Calculated properties

We ran optB88-vdW on La<sub>3</sub>Ru<sub>2</sub>Cu<sub>4</sub> (C2/m) and found that its ΔH<sub>f</sub> is -0.17 eV per atom. We ran LDA on a (11-20) film of SrAl2H2 (about 14 Å thick) and found that its electronic density of states near the Fermi level (within about 0.2 eV) is 0.293 states/eV per atom. When a (001) film of CsNaZnS<sub>2</sub> (film thickness ~8 Å, plane indexed on the ordered lattice) is calculated with vdW-DF3-opt1, the ionization potential (IP) is 4.50 eV. Experiment gives Ni5As2 (P63cm) a volume of 12.02 Å³/atom (diffraction). We ran r2SCAN on Ni<sub>5</sub>As<sub>2</sub> (Ibam) and found that its average volume per atom is 11.7 Å³/atom. Experiment gives FeSO4 (orthorhombic, Cmcm) an ordered moment of 4.1 μB (for Fe, 4.2 K). We ran r2SCAN on FeSO<sub>4</sub> (Pmn2<sub>1</sub>) (remark: not the ground state) and found that its largest on-site spin moment is 3.556 Bohr magnetons. When CoPt<sub>4</sub>Ni (P4/mmm) is calculated with PBEsol, the electronic density of states near the Fermi level (within about 0.2 eV) is 1.234 states/eV per atom, the spin polarisation near the Fermi level is -45.57 %, the Hill shear modulus is 108.9 GPa, the E<sub>Hill</sub> is 287.3 GPa, the C<sub>11</sub> is 460.5 GPa and the C<sub>12</sub> is 142.4 GPa. We ran PBEsol on a Zn substitutional on Ga in Ba<sub>5</sub>InGa<sub>2</sub> (Fmmm) (1 of 8 replaced) and found that its substitutional energy is 0.59 eV. When a neutral B-site vacancy in Pd<sub>6</sub>Ag<sub>2</sub>B (Fm-3m) (36-atom simulation cell) is calculated with PBEsol (remark: doubtful), the electronic density of states near the Fermi level (within about 0.4 eV) is 0.723 states/eV per atom.